First-principles data

almandine (Fe3Al2Si3O12) by B3LYP -> volume 9.8 Å³/atom; vs experiment: volume = 9.54 Å³/atom (100 K, diffraction)
cesium yttrium mercury selenide CsYHgSe3 (space group No. 63) by LDA -> volume 28.9 Å³/atom; vs experiment: volume = 30.65 Å³/atom (153 K, diffraction)
rock-salt CaS by OFR2 -> volume 22.4 Å³/atom; vs experiment: volume = 23.03 Å³/atom (diffraction)
gadolinium orthoferrite (GdFeO3) by HSE06+D3 -> volume 11.2 Å³/atom; vs experiment: volume = 11.50 Å³/atom (diffraction)